First-principles data

When rhombohedral perovskite CuLaO3 (under biaxial strain of +1% in the (0001) plane, other dimensions fixed) is calculated with PBEsol+DMFT, the maximum dynamically screened moment of a d shell in the paramagnetic state is 0.111 μ_B, the largest instantaneous d-shell magnetic moment is 0.939 μ_B and the quasi-particle mass in units of the bare band mass is 1.324. When IrRu5 (Cmmm) is calculated with DFT-LDA, the electronic DOS in a window of about ±0.2 eV centered on the Fermi energy is 0.982 states/eV per atom. We ran HSE06 hybrid DFT on MoSe2Te4W2 (P3m1) and found that its calculated energy band gap is 0.46 eV. When O3SZn4 (I-42m) is calculated with HSE06 hybrid DFT, the calculated energy band gap is 2.31 eV. We ran r2SCAN meta-GGA on BiIn (P4/mmm) and found that its electronic DOS in a window of about ±0.2 eV centered on the Fermi energy is 0.555 states/eV per atom. We ran r2SCAN meta-GGA on CrO2Zn (R-3m) (using the MoZnO2 cell parameters) and found that its electronic DOS in a window of about ±0.2 eV centered on the Fermi energy is 0.417 states/eV per atom, its average Fermi velocity is 3.047 10⁵ m/s, its spin polarization near the Fermi level is 73.03 % and its maximum local spin moment is 2.508 μ_B. When AuNi2Zn (P4/mmm) is calculated with PET-OMat-S (machine-learned potential), the polycrystalline shear modulus in the Voigt-Reuss-Hill approximation is 47.71 GPa, the aggregate Young's modulus Y (VRH) is 129.7 GPa, the elastic stiffness coefficient c11 is 206.6 GPa, the elastic stiffness coefficient c12 is 106.3 GPa, the elastic stiffness coefficient c13 is 146.2 GPa and the elastic stiffness coefficient c33 is 175.7 GPa. When Al2GaP3 (Cc) is calculated with HSE06 hybrid DFT (remark: doubtful), the effective mass of electrons is 0.32 m₀. When CaMgMo2N6 (P1) is calculated with PET-OMAD-S (machine-learned potential) (remark: without LO-TO splitting), the top zone-centre optical mode is 1494 1/cm. We ran DFT-LDA on K3SeTaTe3 (R3m) (remark: doubtful: it includes the strain energy of another functional's geometry) and found that its formation energy from the elements is -0.81 eV per atom. When Ta4V5 (I4/mmm) (using the Ta4Nb5 cell parameters) is calculated with r2SCAN meta-GGA, the B_0 is 103 GPa. We ran r2SCAN+D3(BJ) on Cs6OSe2 (P-3m1) (at a pressure of 1.5 GPa) and found that its calculated E_g (direct) is 2.599 eV. We ran SevenNet-l3i5 (machine-learned potential) on CoNi2Ta (P4/mmm) and found that its B_0 is 245 GPa. When FeZn2 (I4/mmm) (parallel (FM) spin order) is calculated with DFT (PBEsol), the electronic DOS in a window of about ±0.4 eV centered on the Fermi energy is 0.488 states/eV per atom, the spin polarization near the Fermi level is -26.89 % and the maximum local spin moment is 2.327 μ_B. When Se6SnTe2Ti3 (P3m1) (at a pressure of 4.5 GPa) is calculated with LAK, the electronic DOS in a window of about ±0.4 eV centered on the Fermi energy is 0.378 states/eV per atom. We ran HSE06 hybrid DFT on Be2Zn3S5 (R3m) (at 10 GPa) and found that its calculated energy band gap is 3.49 eV. We ran TASK on MgNa2S4Sn (I-42m) (remark: doubtful) and found that its effective mass of electrons is 1.24 m₀. When Ag2Cu5 (I4/mmm) (started as Immm) is calculated with vdW-DF-C09 (remark: doubtful: it includes the strain energy of another functional's geometry), the formation energy from the elements is 0.06 eV per atom. We ran DFT-LDA on Ag3Pt2Ti3 (R-3m) (remark: doubtful: it includes the strain energy of another functional's geometry) and found that its formation energy from the elements is -0.20 eV per atom. We ran PET-OMat-S+D3(BJ) (machine-learned potential) on C6H6F8O6 (C2/c) and found that its volume is 10.7 Å3/atom. In the lab, it shows a volume of 11.06 Å³/atom (293 K, diffraction). When PtSbU (P6_3/mmc) is calculated with r2SCAN meta-GGA (remark: doubtful: this method may have relaxed the cell to another structure than the given one; without LO-TO splitting), the top zone-centre optical mode is 137 1/cm. We ran r2SCAN meta-GGA on Ti2TaV3C4 (P-3m1) (at 12 GPa) and found that its magnetic moment is 0.23 μB per atom. We ran HSE06 hybrid DFT on Fe2Co3MnNi2 (Cmmm) (remark: not the ground state) and found that its electronic DOS in a window of about ±0.2 eV centered on the Fermi energy is 0.325 states/eV per atom, its spin polarization near the Fermi level is -36.81 % and its maximum local spin moment is 3.650 μ_B. We ran DFT-LDA on Sr2OTe (P4/nmm) and found that its effective mass of electrons is 0.33 m₀. We ran r2SCAN meta-GGA on AsHfMg2O6 (R3) and found that its volume is 10.8 Å3/atom. When AlNV3 (Cmcm) is calculated with r2SCAN meta-GGA, the electronic DOS in a window of about ±0.2 eV centered on the Fermi energy is 0.819 states/eV per atom. When UAgSb2 (P4/nmm) is calculated with r2SCAN meta-GGA, the volume is 25.2 Å3/atom. When wurtzite GeSi is calculated with GFN1-xTB (tight binding) (remark: without LO-TO splitting), the top zone-centre optical mode is 333 1/cm. As measured, Si0.5Ge0.5 (diamond-type random alloy, Fd-3m) has a highest zone-centre phonon of 490 cm⁻¹ (film, 300 K, Raman scattering). When AgPSb2Se2 (I-4m2) is calculated with r2SCAN meta-GGA, the formation energy from the elements is 0.08 eV per atom. We ran MACE-MPA-0 (machine-learned potential) on CuIn2Ni2 (P-3m1) (biaxially strained by -3% in the (0001) plane) and found that its volume is 15.9 Å3/atom. We ran r2SCAN meta-GGA on AuC2V5 (Immm) and found that its electronic DOS in a window of about ±0.2 eV centered on the Fermi energy is 0.603 states/eV per atom. We ran PET-MAD-S 1.6 (machine-learned potential) on Al (Pm-3n) and found that its B_0 is 79 GPa. In the lab, Al (Fm-3m) shows a bulk modulus of 70 GPa (typical value).